Simulation summary

compound  space group  system  theory  remark  highest phonon wavenumber at q = 0 (without LO–TO splitting) [1/cm]  expt.
β-InSe  P63/mmc  at 0.5 GPa  HSE06+D3  without LO-TO splitting  233  InSe (P63/mmc) at ambient pressure: highest zone-centre phonon 227 cm⁻¹ (micro-Raman at room temperature)